DFT results

TPSS gives Cr in Im-3m a DOS near E_F (about ±0.2 eV) of 0.671 states/eV per atom and an avg. Fermi velocity v_F of 5.459 10⁵ m/s. PW91 predicts that 2H-AsGa (-0.75% strain applied along the [0001] axis) has a volume per atom of 24 Å³/atom. When unstrained AsGa (F-43m) is measured, the volume is 22.59 Å³/atom (diffraction). DFT (PBEsol) gives AlGaO₆Sc₂ in P6̄m2, no. 187 (-1.5% (101̄0) biaxial strain) a volume per atom of 11 Å³/atom. DFT (PBE) predicts that FeO₃Tl in R3̄c, no. 167 (remark: doubtful) has a ρ_calc of 9.018 g/cm3.